Calculations on Pd5La(10-12) (space group P6/mmm) with r2SCAN meta-GGA yield a work function of 4.12 eV. Calculations on the zinc self-interstitial in SnZnAsP (space group I212121) with r²SCAN, against HSE06's band edges yield a donor ionization energy ΔED from the conduction band edge of 0.13 eV and a deepest defect level measured from the nearest band edge of 0.46 eV. Calculations on V2TiO4(110) (space group Fd-3m) with r²SCAN+U yield a surface energy of 1.81 J m⁻². Calculations on CePbN (space group P4/nmm) with r2SCAN meta-GGA yield a volume per atom of 22.6 Å³ per atom. With r2SCAN meta-GGA, we obtain for ZrGeSb(101) (space group P4/nmm) a r2SCAN molecular adsorption energy of H2O of -1.17 eV. In the lab, Ti2AlC0.5N0.5 (alloy, P63/mmc) shows a bulk modulus of 152 GPa (300 K, resonant ultrasound spectroscopy). Calculations on Ti4Al2CN (space group P-3m1) with r2SCAN meta-GGA yield a bulk elastic modulus of 155 GPa. With r2SCAN meta-GGA, we obtain for Ni15Co2Sc2 (space group R-3m) an average formation energy E_f for a vacancy set of 1.49 eV. With r2SCAN meta-GGA, we obtain for Zn3Na2 (space group R-3m) a theoretical density of 3.86 g/cc, an energy above the convex hull of competing phases of 59 meV per atom, an E_coh of 1.33 eV per atom and a density of states at the Fermi level of 0.33 per eV per atom. With r2SCAN meta-GGA, we obtain for Y13Gd3O24(-311) (space group P1) a surface energy of 1.07 J m⁻². With r2SCAN meta-GGA, we obtain for Nb2TbN4(001) (space group Cmcm) a surface energy of 1.71 J m⁻². With r²SCAN+U, we obtain for a neutral oxygen-site vacancy in Fe5Ni2Li5O12 (space group C2) (O-rich regime) a formation enthalpy of 4.02 eV. Calculations on Fe on Lu's site in Lu2Mo3O12 (space group Pbcn) with the study of a defect (r²SCAN, against HSE06's band edges) yield a defect formation enthalpy at mid-gap EF under the growth conditions most favourable to the defect of 0.38 eV. With r²SCAN+rVV10, we obtain for CuNiC4N4 (space group Cmcm) a total magnetic moment per atom of 0.00 μB per atom. Calculations on Ga5CoTi (space group P4/mmm) with r²SCAN+rVV10 yield a volume per atom of 14.8 Å³ per atom. With HSEsol, we obtain for ZrLu2O5 (space group Cmcm) a volume per atom of 14.7 Å³ per atom. With r²SCAN+rVV10, we obtain for Sc2SrO2 (space group I4/mmm) a theoretical density of 2.99 g/cc, an energy above the convex hull of competing phases of 160 meV per atom, an E_coh of 5.67 eV per atom and a density of states at the Fermi level of 0.43 per eV per atom.